First-principles data

Within TASK, InCoMn2 (F-43m) (remark: not the ground state) is found to have a net magnetization of 2.26 μB per atom. As measured, it has a saturation moment per atom of 0.475 μB (polycrystal, 5 K, SQUID).
Within HSE06, Al4Au3Ba2As (P-4m2) is found to have a N(E) within ~0.4 eV of E_F of 0.432 states/eV per atom.
Within MEAM (force field), NiFeMn2 (Cmmm) is found to have a B_0 of 155 GPa.
Within r2SCAN+D3(BJ), NbS2H (R3m) is found to have an elastic stiffness coefficient c44 of 14.17 GPa and an isotropic Poisson ratio (VRH) of 0.237.
Ti4GeC2P (P-6m2) was studied in r²SCAN, where its V/N equals 13.0 A^3/atom.
PdTeSe (P3m1) (3/3 SL) was studied in rVV10, where its V/N equals 23.5 A^3/atom.
Within r²SCAN, CrCu3 (Pm-3m) (remark: not the ground state; doubtful) is found to have a formation energy of 0.16 eV atom⁻¹.
Within PBEsol+D3(BJ), MgCaPN3 (Cm) (1/1 SL) is found to have an average electron effective mass of 0.40 mₑ.
Within r²SCAN, Sc3LaAs4 (Cmmm) is found to have a lattice constant a of 8.031 Å, a cell parameter along the b axis of 11.35 Å, a lattice parameter c of 4.020 Å, a D_calc of 5.197 g/cm^3, a mean nearest-neighbour distance of 2.785 Å and an average distance between As and its 6 nearest neighbours of 2.842 Å.
Within BEEF-vdW, a two-dimensional structure of zinc metastannate (bilayer, parallel stacking, O over Zn) (remark: doubtful) is found to have a vacuum work function of 5.67 eV.
Within r²SCAN, GaNbZr (P4/nmm) is found to have a V/N of 18.9 A^3/atom.
Zr4FeCo (I422) was studied in MACE-MPA-0 (machine-learned potential), where its formation energy equals -0.20 eV atom⁻¹.
HgIn4SeTeS (P2/m) (3/3 SL) was studied in r²SCAN, where its D_calc equals 7.061 g/cm^3, its mean nearest-neighbour distance equals 2.894 Å, its lattice constant a equals 7.390 Å, its cell parameter along the b axis equals 4.128 Å, its lattice parameter c equals 20.78 Å and its lattice angle β of the conventional cell equals 91.18 °.
Within PBEsol, Ga2NdSb (P4/mmm) is found to have a V/N of 21.6 A^3/atom.
Co4FeW (F-43m) was studied in r²SCAN (remark: doubtful: it includes the strain energy of another functional's geometry), where its formation energy equals 0.15 eV atom⁻¹.
La2NiPtGe4 (Amm2) (1 + 1 superlattice) was studied in r²SCAN, where its formation energy equals -0.91 eV atom⁻¹.
Within revTPSS, NbNi (Pmma) is found to have a calculated band gap of 0.00 eV.
Within HSE06, Pt4Fe2WMo (P4/mmm) (1/1 SL) is found to have a calculated band gap of 0.00 eV.
Within LDA, Co4Mn2SiGe (P4/mmm) (1/1 SL) is found to have a B_0 of 255 GPa.
In4AgNi (P4/mbm) (2/2 SL) was studied in PBEsol, where its formation energy equals -0.09 eV atom⁻¹.
Ga2Ag3Cu3Ca4 (R-3m) (2/2 SL) was studied in r²SCAN, where its formation energy equals -0.25 eV atom⁻¹.
Au2Ti (P6/mmm) was studied in r²SCAN, where its formation energy equals -0.34 eV atom⁻¹.
Within r2SCAN+D3(BJ)-ATM, InMg2Pt3 (P4/mmm) is found to have a formation energy of -0.78 eV atom⁻¹.
Zn4Au4LuYMg2 (P2/m) (1/1 SL) was studied in SevenNet-l3i5 (machine-learned potential), where its B_0 equals 81 GPa.
Within r²SCAN, Cd3Tl3Zr (R-3m) (1/1 SL) is found to have a D_calc of 9.730 g/cm^3, a mean nearest-neighbour distance of 3.122 Å, a lattice constant a of 6.244 Å, a lattice parameter c of 15.79 Å, an average distance between Tl and its 10 nearest neighbours of 3.149 Å and an average distance between Cd and its 10 nearest neighbours of 3.163 Å.
Within MACE-MPA-0 (machine-learned potential), FeMnTa8P2 (P422) (1/1 SL) is found to have a Debye temperature Θ_D from the average sound velocity of 349.6 K.
A two-dimensional structure of gallium selenide was studied in r2SCAN+D4, where its formation energy equals -0.63 eV atom⁻¹.
CsRbCu2SSe (Amm2) (1 + 1 superlattice) was studied in r²SCAN, where its average electron effective mass equals 0.40 mₑ.
AuAgTi6 (F4_132) (2/2 SL) was studied in HSE06, where its calculated band gap equals 0.00 eV.
wolframite-type manganese molybdate (P2/c) was studied in LDA+U (remark: not the ground state), where its net magnetization equals 0.83 μB per atom.
Sn2SeS (Pm) (1/1 SL) was studied in rev-vdW-DF2, where its direction-averaged hole mass m_h (harmonic mean) equals 0.140 mₑ.
AlB2-type yttrium diboride was studied in PBEsol, where its V/N equals 11.8 A^3/atom. Experiment gives it a volume of 11.98 Å³/atom (diffraction).